crystal & space group & case & method & remark & result & measured \\
\hline
Cd4Se3S & P-43m & - & PET-OMat-S+D3(BJ) (machine-learned potential) & - & volume 27.8 Å³ per atom & - \\
Ge4Si3Sn & P-43m & - & mBJ & - & calculated widest gap near the Fermi level 0.827 eV; calculated gap between filled and empty levels 0.827 eV & - \\
Zr2CN & P4/nmm & (100) surface, 6.5 Å film & DFT-PBEsol & - & mean distance to the nearest neighbour 2.164 Å; distance between the film's outermost nuclei 4.747 Å; shortest distance between two atoms 2.145 Å & - \\
InSn & C2/m & (100) surface, 10.8 Å film & revPBE & - & density of states within about 0.2 eV of the Fermi level 0.488 states/eV per atom & - \\
libethenite Cu2HO5P & - & Cl_O center (site 2 of 4), 1/20 substitution & DFT-PBE & doubtful: the moment doesn't fit the electron count, so bands are partly filled on this k-mesh & net spin moment of the cell 5.107 μB; largest spin moment on one atom 0.557 μB & - \\
gallium monoselenide (GaSe) & - & Ge_Ga center in a sheet, 1/18 substitution & DFT-PBE & - & lattice constant a 3.842 Å; height between the outermost atoms 4.868 Å; mean distance from the doped site to its 4 nearest neighbours 2.569 Å; change in area per atom 0.983 % & - \\
In2Al2P3As & Pm & - & PET-OMat-S+D3(BJ) (machine-learned potential) & - & volume 23.4 Å³ per atom & - \\
AgGa2LiS4 & Fmm2 & - & DFT-PBEsol & - & volume 20.5 Å³ per atom & - \\
MoS2Se2Ta & P-6m2 & Nb_Ta center, 1/4 substitution & PET-OMat-S (machine-learned potential) & doubtful: it includes the strain energy of another functional's geometry & substitution energy 0.09 eV & - \\
GeIrPtSi & Pmn21 & (010) surface, 11.0 Å thick film & DFT-r2SCAN & - & work function 4.87 eV & - \\
Nb2Ru2TaW & P4mm & Bi_Ta center, 1/4 substitution & SCAN & doubtful: it includes the strain energy of another functional's geometry & substitution energy 2.98 eV & - \\
GaLi2Rh & F-43m & Pd_Rh center, 1/8 substitution & DFT-PBE & doubtful: it includes the strain energy of another functional's geometry & substitution energy -0.27 eV & - \\
gallium monoarsenide (GaAs) & - & film, in (110) orientation,, about 10 Å thick, with antimony in place of the outermost arsenic & DFT-r2SCAN & - & ionization potential 4.72 eV & - \\
Li2TaNbO6 & R3 & - & DFT-PBE & - & energy of mixing from LiNbO3 and LiTaO3 in the R3c structure 3.134 meV/atom & - \\
orthorhombic germanium(II) selenide & - & - & rev-vdW-DF2 & - & volume 23.6 Å³ per atom & volume 22.91 Å³/atom (diffraction) \\
L10 AgAu & P4/mmm & (110) surface, 10.3 Å thick film & LDA (VWN) & doubtful: it includes the strain energy of another functional's geometry & surface energy 1.36 J/m² & - \\
CGeSi2 & Pmn21 & - & PBE+D3(BJ) & - & volume 15.5 Å³ per atom & - \\
GeSi5Ta3 & - & film, in (001) orientation,, approximately 13 Å in thickness, {0001}-oriented with respect to the parent hexagonal axes & DFT-PBE & - & work function 4.25 eV & - \\
HfO4W & Pmmm & - & DFT-PBEsol & - & energy of formation -2.60 eV per atom & - \\
ZrCoBi & F-43m & neutral Bi-on-Zr antisite, 48-atom cell & r²SCAN+rVV10 & - & net spin moment of the cell 1 μB; largest spin moment on one atom 0.457 μB & - \\
AlAuSe2 & Pmn21 & free-standing 2D crystal, number of layers: 3 & PBE+D3(BJ) & doubtful & ionization potential 5.11 eV & - \\
HMoV & Cm & (010) surface, 4.7 Å thick film & DFT-PBEsol & - & work function 4.01 eV & - \\
h-ScN & P63/mmc & O substituting for N, 1 in 16 & DFT (LDA) & doubtful: it includes the strain energy of another functional's geometry & substitution energy -2.76 eV & - \\
GaO6Sr2V & Fm-3m & Cl_O center, 1/24 substitution & DFT-r2SCAN & - & net spin moment of the cell 1 μB; largest spin moment on one atom 0.762 μB & - \\